Calculated properties

In the lab, FeCO3 (calcite type, R-3c) shows an ordered moment of 5 μB (for Fe, neutron diffraction). calcite-type FeCO3 (FM spin arrangement) was studied in LDA+U, where its density of states within about 0.4 eV of the Fermi level equals 0.510 states/eV per atom, its spin polarisation near the Fermi level equals -100 % and its largest spin moment on one atom equals 3.615 μB.
Within MS2, WSnSSe3 (space group P3m1, No. 156) (remark: doubtful: it includes the strain energy of another functional's geometry) is found to have a formation energy of -0.2 eV per atom.
Within PBE, CaGaGeH (space group P3m1, No. 156) (-1% biaxial strain parallel to (0001)) is found to have a hole mass (harmonic mean over directions) of 0.114 m_e, an energy relative to the unstrained cell of 1.926 meV/atom and a mean in-plane stress, positive in tension of -1.679 GPa.
Within PBE, CdCuO2 (space group R3m) (+1% uniaxial strain along [0001]) is found to have a density of states within about 0.2 eV of the Fermi level of 0.805 states/eV per atom, a mean Fermi velocity of 1.847 10⁵ m/s, a spin polarisation near the Fermi level of -27.80 %, a largest spin moment on one atom of 0.241 μB and an energy relative to the unstrained cell of 0.281 meV/atom.
MnGeS2 (space group Pmmm, No. 47) was studied in rSCAN, where its calculated band gap equals 0.0 eV.
InAl3N4 (space group P3m1) was studied in revPBE, where its calculated smallest direct gap equals 1.481 eV.
ScAl4BN6 (space group P3m1) (at 4.5 GPa) was studied in PBEsol, where its calculated band gap equals 2.4 eV.
Experiment gives SiO2 (P42/mnm) a highest zone-centre phonon of 966.2 cm⁻¹ (Raman). Within PBEsol, β-tridymite SiO2 (space group P63/mmc) (remark: without LO-TO splitting) is found to have a highest zone-center phonon frequency of 1245 cm⁻¹.
face-centered cubic Cu (+3% biaxial strain parallel to (110)) was studied in WC, where its density of states within about 0.2 eV of the Fermi level equals 0.312 states/eV per atom and its mean Fermi velocity equals 10.77 10⁵ m/s.
Within HSE06@PBE, alpha-Ga4GeO8 (+4.5% [010]/[001] shear strain) is found to have a calculated band gap of 4.1 eV.
Within r2SCAN, the tantalum niobium vanadium oxide Ta2NbVO10 (space group Pm, No. 6) (+1% biaxial strain parallel to (100)) is found to have a calculated smallest direct gap of 1.777 eV.
the titanium silicide TiSi (space group Cmmm, No. 65) (+2.4% biaxial strain parallel to (100)) was studied in PBE (remark: without LO-TO splitting), where its highest zone-center phonon frequency equals 330 cm⁻¹.
L11 NiCu was studied in LDA (remark: doubtful), where its density of states within about 0.2 eV of the Fermi level equals 0.791 states/eV per atom and its energy relative to the P-6m2 structure equals -18.95 meV/atom.
Within PBEsol, the Ru-Cu-Al compound RuCu3Al8 (space group C2, No. 5) is found to have a volume of 15 Å³ per atom.
Within PW91, the lithium hafnium oxide Li8HfO6 (space group R-3, No. 148) (P = 3 GPa) is found to have a calculated smallest direct gap of 5.811 eV.
Within PBEsol, the palladium platinum cobalt oxide PdPt2Co3O6 (space group C2/m, No. 12) (under biaxial strain of +2.4% in the (001) plane, other dimensions fixed) is found to have a density of states within about 0.4 eV of the Fermi level of 0.311 states/eV per atom, an energy relative to the unstrained cell of 17.03 meV/atom and a mean in-plane stress, positive in tension of 11.05 GPa.